DFT results

* Ru₂SrSb₂ (I4/mmm, tetragonal): r²SCAN net magnetization 0.00 μB/atom
* NiSi₂Sb (P3m1, trigonal): r2SCAN+rVV10 volume 19.0 Å^3/atom
* MoNi₂S₅ (P2₁/m, monoclinic): r2SCAN+rVV10 net magnetization 0.02 μB/atom
* Hf₂NiO₅ (P2₁/c, monoclinic): r2SCAN+U density ρ 9.38 g/cm3, energy relative to competing phases 69 meV per atom
* Co₃As₂O₈ (R3̄m, rhombohedral): r2SCAN+U B0 152 GPa
* TaVC (P3m1), (01-12) surface: r²SCAN surface energy 2.92 J/m^2
* ScAsO4 (P2/c): r²SCAN B0 194 GPa
* Ta2Mn2Fe2Si5 (Ibam): r²SCAN shear modulus G 107 GPa, E-modulus 267 GPa
* GeB₂Se₅ (Pmmn, orthorhombic): r2SCAN+rVV10 net magnetization 0.00 μB/atom
* CdRh₄Fe₃ (Im3̄m, cubic): r²SCAN shear modulus G 92 GPa, E-modulus 239 GPa
* Sn₃Zn₃P₄ (I4̄m2, tetragonal): r2SCAN+rVV10 volume 23.3 Å^3/atom
* MgV4O5 (C2/m): r2SCAN+U volume 9.9 Å^3/atom
* Mo₂CaO₄ (Fd3̄m, cubic): r2SCAN+U largest atomic magnetic moment 1.77 Bohr magnetons, magnetization 0.00 T, energy of the lowest non-ferromagnetic order relative to the ferromagnetic state -81 meV per magnetic atom
* CaAlSn5 (Cmc21): r²SCAN density ρ 5.28 g/cm3, energy relative to competing phases 141 meV per atom, cohesive energy (E_coh) 3.23 eV per atom, density of states at the Fermi energy 0.36 per eV per atom
* ZnGa2ZrN4 (P3m1), no spin: r²SCAN density ρ 6.34 g/cm3, cohesive energy (E_coh) 4.83 eV per atom
* Mg₂SiO₄ (Fd3̄m, cubic): HSEsol calculated minimum direct band gap 7.12 eV, density ρ 3.63 g/cm3, energy relative to competing phases 51 meV per atom [observed: density 3.559 g/cm³ (ringwoodite (γ), single crystal); Mg2SiO4 (forsterite, Pnma): optical gap 7.5 eV (single crystal, onset of absorption, possibly excitonic, band gap may be higher, optical transmission)]
* Ga₂Te (I4₁/amd, tetragonal): r2SCAN+rVV10 formation energy from the elements -0.23 eV per atom
* ordered MnGa₀.₅Al₀.₅ (I4/mmm, tetragonal): r²SCAN density ρ 6.13 g/cm3, energy relative to competing phases -1 meV per atom, cohesive energy (E_coh) 3.50 eV per atom, density of states at the Fermi energy 0.33 per eV per atom
* Co₂MgCaN₂ (P4̄m2, tetragonal): r²SCAN net magnetization 0.00 μB/atom
* AgSbTeO6 (P-31c): r2SCANh net magnetization 0.00 μB/atom
* AlZnRu₄CrMo (P4/mmm, tetragonal), double counting: fixed, bands: pbesol, kelvin: 600: PBEsol+DMFT at 600 K with a fixed double counting, paramagnetic paramagnetic DMFT band gap 0.0 eV, m*/m_band (DMFT) 2.28, DMFT Sommerfeld coefficient Cel/T per formula unit 39.2 mJ/(mol K²), largest screened local moment along one axis from paramagnetic DMFT 1.60 Bohr magnetons, largest unscreened (instantaneous) local moment along one axis within DMFT 2.45 Bohr magnetons
* BiMoO4 (P-1): r2SCAN+rVV10 formation energy from the elements -1.81 eV per atom
* CsRbPbSn (C2/c): HSE calculated minimum direct band gap 1.19 eV
* Ga2S3 (Cmc21): r2SCAN+rVV10 volume 21.6 Å^3/atom [observed: Ga2S3 (Cc): volume 21.34 Å³/atom (294 K, diffraction)]
* CoGeS4 (P2/m): r2SCAN+rVV10 density ρ 4.18 g/cm3, energy relative to competing phases 137 meV per atom, cohesive energy (E_coh) 3.87 eV per atom
* W6Co6Si (R-3m), double counting: fixed, bands: r2scan, kelvin: 600: r2SCAN+DMFT at 600 K with a fixed double counting, paramagnetic paramagnetic DMFT band gap 0.0 eV, m*/m_band (DMFT) 1.20, DMFT Sommerfeld coefficient Cel/T per formula unit 21.9 mJ/(mol K²), largest screened local moment along one axis from paramagnetic DMFT 0.10 Bohr magnetons, largest unscreened (instantaneous) local moment along one axis within DMFT 1.42 Bohr magnetons
* rock-salt ZrO (Fm3̄m, cubic): r2SCAN+rVV10 density ρ 7.50 g/cm3, cohesive energy (E_coh) 6.93 eV per atom, density of states at the Fermi energy 0.439 per eV per atom
* SbBF₈ (Cmcm, orthorhombic): r2SCAN+rVV10 B0 15 GPa
* VB₂O₄ (P2₁, monoclinic): r2SCAN+U density ρ 3.90 g/cm3
* Rh₂Mg₃H₁₂ (P3̄, trigonal): r²SCAN net magnetization 0.00 μB/atom
* NiCu₂N₂F₄ (P2/m, monoclinic), start: HSE06: G0W0 from HSE06 bandgap from single-shot GW on top of HSE06 4.45 eV, minimum spin-conserving direct band gap (HSE06+G0W0) 4.45 eV, spin splitting of the conduction band edge (HSE06+G0W0) 0.05 eV, VBM exchange splitting ΔEex (G₀W₀/HSE06) 0.00 eV
* perovskite YLaO₃: HSE calculated bandgap 6.31 eV